Calculated properties

tetragonal ZrO$_{2}$ (P4$_{2}$/nmc), substitutional Au on the Zr site, 1 out of 16 | hybrid DFT (HSE06) | calculated widest gap near the Fermi level 1.920 eV | calculated gap between filled and empty levels 1.920 eV | net spin moment of the cell 1 μB | largest spin moment on one atom 0.373 μB; vs lab value: undoped ZrO2 (tetragonal, P42/nmc): band gap 5.8 eV
NaRhSe2 (R-3m), Ni substituting for Rh, 1 in 7 | hybrid DFT (HSE06) | calculated widest gap near the Fermi level 1.169 eV | calculated gap between filled and empty levels 0.000 eV | net spin moment of the cell 1 μB | largest spin moment on one atom 1.257 μB
bixbyite In$_{2}$O$_{3}$ | hybrid DFT (HSE06) | calculated widest gap near the Fermi level 2.608 eV | calculated gap between filled and empty levels 2.608 eV; vs lab value: band gap 2.8 eV (cubic)
orthorhombic perovskite MnLaO$_{3}$, substitutional Cd on the Mn site, 1 out of 8 | vdW-DF-cx | calculated widest gap near the Fermi level 0.247 eV | calculated gap between filled and empty levels 0.000 eV; vs lab value: undoped MnLaO3 (perovskite, Pnma): band gap 1.1 eV
monoclinic BiSAt (P2$_{1}$/m), substitutional I on the At site, 1 out of 8 | DFT (LDA) | calculated widest gap near the Fermi level 1.194 eV | calculated gap between filled and empty levels 1.194 eV
β-ZnP2 (P21/c), Cd substituting for Zn (site 1 of 2), 1 in 8 | hybrid DFT (HSE06) | calculated widest gap near the Fermi level 1.343 eV | calculated gap between filled and empty levels 1.343 eV; vs lab value: undoped ZnP2 (beta, monoclinic, P21/c): band gap 1.6 eV (exciton optical spectroscopy)
antiferrodistortive TiSrO$_{3}$, substitutional Ge on the Ti site, 1 out of 8 | DD-RSH-CAM | calculated widest gap near the Fermi level 4.516 eV | calculated gap between filled and empty levels 4.516 eV; vs lab value: undoped TiSrO3 (perovskite, I4/mcm): band gap 3.26 eV (single crystal, 3 K, optical absorption)
Ba2SiS4 (P21/m), neutral Ba vacancy (11-fold site), 28-atom cell | r2SCANh (remark: doubtful: the run may have ended in a false, metastable or unconverged electronic or spin state) | calculated widest gap near the Fermi level 3.743 eV | calculated gap between filled and empty levels 0.000 eV
beta-InSe | HSE06+D3(BJ) | calculated widest gap near the Fermi level 1.238 eV | calculated gap between filled and empty levels 1.238 eV; vs lab value: band gap 1.28 eV
monoclinic SrH$_{4}$O$_{2}$Cl$_{2}$ (C2/c), substitutional Br on the Cl site, 1 out of 8 | RS-DDH | calculated widest gap near the Fermi level 8.064 eV | calculated gap between filled and empty levels 8.064 eV
rhombohedral WAl$_{3}$Sc$_{3}$O$_{12}$ (R3), neutral O self-interstitial, 38-atom supercell | PBE0 | calculated widest gap near the Fermi level 2.173 eV | calculated gap between filled and empty levels 0.000 eV | net spin moment of the cell 2 μB | largest spin moment on one atom 0.805 μB
monoclinic PdEuKO$_{3}$ (C2/m), substitutional Hf on the Eu site, 1 out of 6 | hybrid DFT (HSE06) | calculated widest gap near the Fermi level 1.912 eV | calculated gap between filled and empty levels 0.175 eV | net spin moment of the cell 31 μB | largest spin moment on one atom 6.207 μB
monoclinic SnPbLi$_{2}$S$_{2}$Se$_{2}$ (C2), substitutional As on the S site, 1 out of 8 | hybrid DFT (HSE06) | calculated widest gap near the Fermi level 1.035 eV | calculated gap between filled and empty levels 0.881 eV | net spin moment of the cell 1 μB | largest spin moment on one atom 0.410 μB
tetragonal Al$_{2}$TeSe$_{4}$ (I4/m), substitutional P on the Se site, 1 out of 16 | M08-HX (remark: doubtful) | calculated widest gap near the Fermi level 2.674 eV
cubic Mg$_{2}$Ge, substitutional Be on the Mg site, 1 out of 32 | DD-r2SCANH | calculated widest gap near the Fermi level 0.659 eV | calculated gap between filled and empty levels 0.659 eV; vs lab value: undoped Mg2Ge (Fm-3m): band gap 0.57 eV (optical indirect gap)
trigonal ZnBaS$_{2}$O$_{8}$ (P-3), neutral S self-interstitial, 36-atom supercell | hybrid DFT (HSE06) | calculated widest gap near the Fermi level 5.005 eV | calculated gap between filled and empty levels 5.005 eV
monoclinic Ga$_{5}$InSe$_{2}$S$_{4}$ (Cm), substitutional Te on the Se site (site 2 of 2), 1 out of 6 | HSE12 | calculated widest gap near the Fermi level 2.281 eV | calculated gap between filled and empty levels 2.281 eV
Ba2MgSeO6 (Fm-3m) | HLE17 | calculated widest gap near the Fermi level 2.605 eV | calculated gap between filled and empty levels 1.115 eV
ZrSnPtS6 (Cm) | r2SCAN0 | calculated widest gap near the Fermi level 2.772 eV | calculated gap between filled and empty levels 2.772 eV
rhombohedral NiO (R-3m), substitutional Si on the Ni site, 1 out of 14 | DFT (r2SCAN) | calculated widest gap near the Fermi level 1.780 eV | calculated gap between filled and empty levels 0.000 eV; vs lab value: undoped NiO (R-3m): band gap 3.5 eV (4 K, optical reflectivity)
monoclinic ordered In$_{0.4}$Ga$_{0.4}$Al$_{0.2}$N (Cm) | RS-DDH | calculated widest gap near the Fermi level 2.038 eV | calculated gap between filled and empty levels 2.038 eV
triclinic ZnN$_{6}$ (P1), substitutional P on the N site (site 5 of 8), 1 out of 24 | DFT (PBEsol) (remark: doubtful: the cell isn't fully relaxed) | calculated widest gap near the Fermi level 2.260 eV | calculated gap between filled and empty levels 2.260 eV
monoclinic AuCsF$_{4}$ (C2/m) | DD-r2SCANH | calculated widest gap near the Fermi level 7.304 eV | calculated gap between filled and empty levels 7.304 eV
stannite SnCdCu$_{2}$S$_{4}$ | PBE0 (remark: doubtful) | calculated widest gap near the Fermi level 1.703 eV; vs lab value: band gap 1.37 eV
triclinic NbZnLaBaO$_{6}$ (P1), neutral O vacancy defect (site 1 of 6), 40-atom supercell | DD-RSH-CAM+SOC | calculated widest gap near the Fermi level 3.183 eV | calculated gap between filled and empty levels 3.183 eV
tetragonal Hg$_{3}$BeS$_{4}$ (I-42m) | DFT (PBEsol) | calculated widest gap near the Fermi level 0.434 eV | calculated gap between filled and empty levels 0.434 eV
monoclinic V$_{2}$ZnO$_{6}$ (C2) | mTASK | calculated widest gap near the Fermi level 3.332 eV | calculated gap between filled and empty levels 3.332 eV; vs lab value: V2ZnO6 (C2/m): band gap 2.09 eV (powder, diffuse reflectance)
rhombohedral CdCN$_{2}$ (R-3m), substitutional Al on the Cd site, 1 out of 8 | hybrid DFT (HSE06) | calculated widest gap near the Fermi level 2.721 eV | calculated gap between filled and empty levels 0.000 eV
monoclinic Bi$_{2}$CuKS$_{4}$ (P2$_{1}$), substitutional Cd on the Cu site, 1 out of 4 | hybrid DFT (HSE06) | calculated widest gap near the Fermi level 1.295 eV | calculated gap between filled and empty levels 0.000 eV
monoclinic Ag$_{2}$MgSiSSe$_{3}$ (Cm), substitutional Br on the Se site (site 1 of 2), 1 out of 12 | hybrid DFT (HSE06) | calculated widest gap near the Fermi level 0.947 eV | calculated gap between filled and empty levels 0.947 eV | net spin moment of the cell 1 μB | largest spin moment on one atom 0.255 μB
PdSnS4 (C2/m) | BEEF-vdW | calculated widest gap near the Fermi level 0.584 eV | calculated gap between filled and empty levels 0.584 eV
monoclinic ordered In$_{0.125}$Ga$_{0.375}$Al$_{0.5}$As (Cm), substitutional Se on the As site (site 5 of 8), 1 out of 24 | TM (remark: doubtful) | calculated widest gap near the Fermi level 0.815 eV